The (100) surface of avogadrite (KBF4) (Pnma) (8.6 Å film) was studied in HSE06, where its theoretical lowest direct band-gap energy E<sub>dir</sub> equals 9.350 eV.

Within PBEsol, a Li dopant on a Zn site (Li<sub>Zn</sub>) (4-fold site) in orthorhombic O<sub>4</sub>VZn<sub>2</sub> (Imma, No. 74) (site fraction 1/8) is found to have a ΔE<sub>sub</sub> of -1.49 eV.

Li2CuTaTe4 (P-42m) was studied in PET-OMat-S (machine-learned potential), where its formation energy per atom equals -0.54 eV/atom.

Ba6Cu3Al2Ga19 (P1) (close pair) was studied in HSE12s (remark: doubtful), where its DOS within ~0.4 eV of E<sub>F</sub> equals 0.299 states/eV per atom.

An ultrathin sheet of monoclinic ordered WS<sub>1.5</sub>Te<sub>0.5</sub> (C2/m, No. 12) (layer count 4) was studied in BEEF-vdW, where its electron effective mass equals 0.55 mₑ.

Within HSE06, a neutral Be vacancy defect (VBe) (site 1 of 2) in C14 Be<sub>2</sub>W (36-site supercell, μ_W at the W-rich limit) (remark: doubtful: it includes the strain energy of another functional's geometry) is found to have a defect formation energy of 2.71 eV.

Within PBEsol, a Bi dopant on a Ge site (BiGe) in orthorhombic Cu<sub>2</sub>GeS<sub>2</sub>Te<sub>2</sub>Zn (Fmm2, No. 42) (site fraction 1/4) is found to have a DOS within ~0.4 eV of E<sub>F</sub> of 0.268 states/eV per atom.

Within AM05, the (110) surface of Cd2OS (Cmc21) (3.5 Å film) is found to have an EA of 3.71 eV.

The (0001) surface of Fe7Co2 (P-3m1) (14.6 Å film) was studied in EAM (force field), where its surface energy equals 1.98 J m⁻².

A neutral Zr vacancy defect (VZr) (14-fold site) in trigonal FeSi<sub>2</sub>Zr<sub>6</sub> (P31m, No. 157) (relative to the pure elements, supercell of 27 atoms) was studied in LDA (remark: doubtful: it includes the strain energy of another functional's geometry), where its defect formation energy equals 3.45 eV.

Within PBEsol, a (10-10) film of Sc6MnAs2 (about 12 Å thick (on the ordered crystal's own axes), with Hf for the outermost Sc) is found to have a DOS within ~0.2 eV of E<sub>F</sub> of 0.967 states/eV per atom, an electron spin polarization in an energy window around E<sub>F</sub> of 4.22 % and a max. atomic spin moment m<sub>s</sub> of 0.123 μB.

Within PET-OMAD-S (machine-learned potential), Rb2K2BeAs2 (R-3m) is found to have an elastic tensor component C<sub>44</sub> of 2.60 GPa, an isotropic Poisson ratio (VRH) of 0.341, a longitudinal wave speed c<sub>L</sub> in a polycrystal of 2.893 km s⁻¹, a transverse wave speed c<sub>T</sub> in a polycrystalline solid of 1.420 km s⁻¹ and an elastic-constant Debye temperature T<sub>D</sub> of 144.4 K.

Within LDA, rhombohedral Al<sub>2</sub>Cu<sub>4</sub>Ni (R3m, No. 160) is found to have a DOS within ~0.4 eV of E<sub>F</sub> of 0.416 states/eV per atom.

A (100) slab of monoclinic ordered Sc<sub>0.4</sub>In<sub>0.2</sub>Ga<sub>0.4</sub>N (C2/m, No. 12) (10.4-Å-thick slab) was studied in LDA (remark: doubtful: it includes the strain energy of another functional's geometry), where its surface energy equals 1.70 J m⁻².

A neutral Sb antisite on the S site (SbS) in monoclinic PSSb<sub>2</sub>Sc<sub>4</sub> (P2/m, No. 10) (calculated in a cell of 32 atoms) was studied in r2SCAN, where its average displacement of first-nearest-neighbor atoms away from the defect site equals 0.118 Å and its largest displacement of a host atom equals 0.129 Å.

Within HSE12s, a (10-10) slab of hexagonal Au<sub>5</sub>Ta (P-62m, No. 189) (17.1-Å-thick slab) is found to have a work function of 5.19 eV.

Within HSE06, a neutral Hg antisite on the Te site (HgTe) (next to 3 Cd and 1 Hg) in triclinic Cd<sub>5</sub>HgS<sub>4</sub>Te<sub>2</sub> (P1, No. 1) (calculated in a cell of 24 atoms) is found to have an average displacement of first-nearest-neighbor atoms away from the defect site of -0.055 Å and a largest displacement of a host atom of 1.437 Å.

Within rMS-RPBEl, luzonite AsCu<sub>3</sub>S<sub>4</sub> (remark: doubtful: the average over energy may be far from the value at the Fermi level itself, and can even change the other way) is found to have a DOS within ~0.4 eV of E<sub>F</sub> of 0.184 states/eV per atom.

Within SOGGA, a Ta dopant on a Nb site (TaNb) (15-fold site) in rhombohedral Nb<sub>6</sub>Zn<sub>7</sub> (R-3m, No. 166) (site fraction 1/24) (remark: doubtful: it includes the strain energy of another functional's geometry) is found to have a ΔE<sub>sub</sub> of -0.01 eV.

tetragonal Nb<sub>5</sub>Te<sub>4</sub> (I4/m, No. 87) was studied in r2SCAN, where its volume equals 22.2 Å^3/atom. In experiments on it, the volume is 21.63 Å³/atom (diffraction).

Within PET-OMat-S (machine-learned potential), monoclinic As<sub>2</sub>CsS<sub>7</sub>V (C2, No. 5) is found to have a highest Γ-point phonon frequency of the simulation cell of 408.3 1/cm.

Ba2CaMg3 (P4/mmm) was studied in r2SCAN, where its DOS within ~0.4 eV of E<sub>F</sub> equals 0.888 states/eV per atom.

Within r2SCAN, Au5AgZn4 (P4/mmm) is found to have a lattice constant a of 3.061 Å and a lattice constant c of 17.05 Å.

Within r²SCAN+SOC, monoclinic ordered AlP<sub>0.5</sub>As<sub>0.5</sub> (C2/m, No. 12) is found to have a DOS within ~0.4 eV of E<sub>F</sub> of 0.175 states/eV per atom.